DFT results

r2SCAN run on monoclinic Sc2Ba3Sb4 (C2/m, No. 12), neutral missing Ba atom (12-fold site), 36 atoms per supercell finished: calculated ε(lowest unoccupied) − ε(highest occupied) = 0.000 eV
r2SCAN+D3(BJ) run on tetragonal TiSi4C5 (I-4, No. 82), neutral Si on the C site (next to 4 Si), supercell size: 40 atoms, reference: pure elements finished: energy of formation = 3.14 eV
PBEsol run on RbKAg2Te2 (P-3m1) finished: compression modulus = 27 GPa
r2SCAN+SOC run on rhombohedral SnInCu (R-3m, No. 166) finished: D(E) averaged from about 0.2 eV below to about 0.2 eV above E_F = 0.350 states/eV per atom
HSE06 run on tetragonal SnZrO4(100) (I-4m2, No. 119), 4.0-Å-thick slab finished: calculated E_g^dir = 4.657 eV
r2SCAN run on monoclinic Sn2Zn2PSb3 (C2, No. 5) finished: directionally averaged hole effective mass (harmonic mean) = 0.062 m0
r2SCAN run on monoclinic Ge6SiC(010) (Cm, No. 8), 3.8-Å-thick slab finished: mean nearest-neighbour distance = 2.125 angstrom, film thickness t from the outermost nuclear positions = 3.228 angstrom, shortest interatomic distance d_min = 1.776 angstrom
rMS-RPBEl run on cubic NpB12 (Fm-3m, No. 225), C at the B position, C doping level: 2.08% finished: D(E) averaged from about 0.4 eV below to about 0.4 eV above E_F = 0.382 states/eV per atom, degree of spin polarisation around E_F = 47.55 %, net spin magnetic moment per cell = 11.47 Bohr magnetons, largest on-site spin moment = 2.872 Bohr magnetons
PBEsol run on AlN (F-43m), Sb substituting for Al, 1 in 27 finished: ΔE_sub = 7.05 eV
HISS run on trigonal ZnCd2MgSe4(11-20) (P3m1, No. 156), 6.3-Å-thick slab (remark: doubtful: it includes the strain energy of another functional's geometry) finished: E_surf = 0.38 J/m²
r2SCAN run on monoclinic Ag2ThBa2Se5 (C2/m, No. 12) finished: calculated E_g^dir = 1.654 eV
r2SCAN run on hexagonal Ru6ZrP4 (P-6m2, No. 187), neutral missing Ru atom (4-fold site), 33 atoms per supercell finished: average displacement of first-nearest-neighbor atoms away from the defect site = -0.062 angstrom, maximum host-atom displacement = 0.120 angstrom
PBEsol run on cubic Laves phase Rh2Yb, neutral Rh on the Yb site, 24 atoms per supercell finished: average displacement of first-nearest-neighbor atoms away from the defect site = -0.072 angstrom, maximum host-atom displacement = 0.134 angstrom
PBEsol run on DyS (Fm-3m) (remark: not the ground state) finished: magnetic moment = 2.23 μ_B/atom
r2SCAN+SOC run on rhombohedral Mo2V3(11-20) (R-3m, No. 166), 8.5-Å-thick slab finished: E_surf = 2.86 J/m²
optB88-vdW run on trigonal Rh9La3B2Ge (P-3m1, No. 164) finished: D(E) averaged from about 0.4 eV below to about 0.4 eV above E_F = 0.580 states/eV per atom
LDA run on InGa4AsSb4 (Imm2), (100) surface, 8.7 Å film finished: electron affinity (EA) = 4.04 eV
r2SCAN run on Mg2C3 (Pnnm), (001) surface, 7.4 Å film finished: E_surf = 1.14 J/m²
HSE06 run on hexagonal IrTiP(10-10) (P-62m, No. 189), 21.5-Å-thick slab finished: work function φ = 4.12 eV
PET-OMAD-S (machine-learned potential) run on orthorhombic BiInMg2 (Pmmn, No. 59) finished: formation energy per atom = -0.12 eV/atom
r2SCAN run on tetragonal NiThSi(110) (I4_1md, No. 109), 4.3-Å-thick slab finished: electron affinity (EA) = 3.16 eV
r2SCAN+SOC run on tetragonal Ga3RhSr (I4mm, No. 107) (remark: doubtful: it includes the strain energy of another functional's geometry) finished: formation energy per atom = -0.59 eV/atom
HSE06 run on monoclinic ZnCdMgO3 (P2/m, No. 10), neutral missing Zn atom (site 1 of 2), 24 atoms per supercell (remark: doubtful: the run may have ended in a false, metastable or unconverged electronic or spin state) finished: calculated largest gap near E_F = 2.206 eV, calculated ε(lowest unoccupied) − ε(highest occupied) = 0.000 eV
r2SCAN run on orthorhombic BaS3 (Aea2, No. 41) finished: cell volume per atom = 28.6 Å^3/atom [lab value: BaS3 (P21212): volume = 24.16 Å³/atom (diffraction)]
PBEsol run on trigonal Co3Ru(10-10) (P-3m1, No. 164), 6.7-Å-thick slab finished: magnetic moment = 1.24 μ_B/atom
r2SCAN-L run on Mo2Co3RhCu2 (C222) (remark: doubtful: it includes the strain energy of another functional's geometry) finished: formation energy per atom = 0.09 eV/atom
MACE-MPA-0+D3(BJ) (machine-learned potential) run on rhombohedral Ir4Sb4TeS3 (R3, No. 146) finished: compression modulus = 161 GPa
MACE-MPA-0 (machine-learned potential) run on rhombohedral MoTi4C5 (R-3m, No. 166), B at the C position (site 1 of 3), 1 of 20 replaced finished: ΔE_sub = 1.49 eV
r2SCAN+D3(BJ) run on zircon VScO4, La at the vanadium position, La doping level: 12.5% finished: net spin magnetic moment per cell = 0.000 Bohr magnetons, largest on-site spin moment = 0.000 Bohr magnetons
r2SCAN run on monoclinic AuPd6Sb2(010) (C2/m, No. 12), 6.2-Å-thick slab finished: E_surf = 1.14 J/m²
PBEsol run on cubic CoUBa2S6 (Fm-3m, No. 225), neutral missing U atom, 40 atoms per supercell finished: D(E) averaged from about 0.4 eV below to about 0.4 eV above E_F = 0.728 states/eV per atom, net spin magnetic moment per cell = 0.000 Bohr magnetons, largest on-site spin moment = 0.000 Bohr magnetons
SCAN+rVV10 run on rhombohedral CdRbK3P2 (R3m, No. 160) finished: formation energy per atom = -0.44 eV/atom